First-principles data

formula  symmetry  case  method  calculated band gap [eV]  observed
tetragonal ZrO2  -  -  GW (G0W0 from LDA)  5.75  band gap 5.8 eV (tetragonal)
cubic ZnRh2O4  Fd-3m, #227  +2% (001) biaxial strain  HSE06@PBE  2.58  unstrained ZnRh2O4 (normal spinel, Fd-3m): band gap 2.1 eV (approximate; ligand-field gap)
GaCl3  -  sheet  revPBE  4.13  -
trigonal LaYO3  P3m1, #156  P = 5 GPa  LDA (VWN)  4.00  -
monoclinic Ti4Si3Ge  P2/m, #10  +1% (001) biaxial strain  LDA  0.00  -
tetragonal InGaN2  P-4m2, #115  -  GW (G0W0 from PBE)  0.70  In0.5Ga0.5N (alloy, wurtzite, P63mc): band gap 1.75 eV (film, 295 K, optical absorption)
vacancy-ordered double perovskite Rb2PtI6  -  -3% (001) biaxial strain  HSE06  0.89  unstrained Rb2PtI6 (Fm-3m): optical gap 1.33 eV (powder)
Al4PAs2Sb  Amm2  -  PBE0  2.17  -